| Crystal | Space group | Case | Theory | Remark | Result | experiment |
|---|---|---|---|---|---|---|
| RhCoAl2 | P4/mmm | - | LAK | doubtful: it includes the strain energy of another functional's geometry | formation energy -0.79 eV per atom | - |
| AlGaIn₂P₄ | P4̄m2 | biaxial ε_∥ = -0.5%, (001) plane | GW (G₀W₀@PBE) | - | computed band gap 1.99 eV | unstrained Al0.25Ga0.25In0.5P (alloy, F-43m): band gap = 2.25 eV (disordered alloy, at direct-indirect crossover composition) |
| Ru₂ScNaO₆ | I4̄2m | - | WC | - | density of states within about 0.2 eV of the Fermi level 0.681 states/eV per atom | - |
| GaIrCu₂ | Fm3̄m | - | TPSS | - | density of states within about 0.2 eV of the Fermi level 0.443 states/eV per atom; mean Fermi velocity 6.912 10⁵ m/s | - |
| SbNbO₄ | P1̄ | at the lattice parameters of AsNbO₄ | HSE06@PBE | - | computed smallest direct gap 3.865 eV | unstrained SbNbO4 (Pna21): band gap = 3.1 eV (powder, diffuse reflectance) |
| Al₂SeS | R3m | - | PBE+D3(BJ) | - | computed band gap 1.28 eV | - |
| Cu3Ti-type SnCu₃ | - | biaxial ε_∥ = -2.4%, (001) plane | r2SCAN+rVV10 | - | density of states within about 0.2 eV of the Fermi level 0.253 states/eV per atom; energy relative to the unstrained cell 8.827 meV/atom; mean in-plane stress, positive in tension -4.098 GPa | - |
| AlIn₂GaO₆ | R3 | - | r2SCAN meta-GGA | - | mean electron effective mass 0.26 electron masses | - |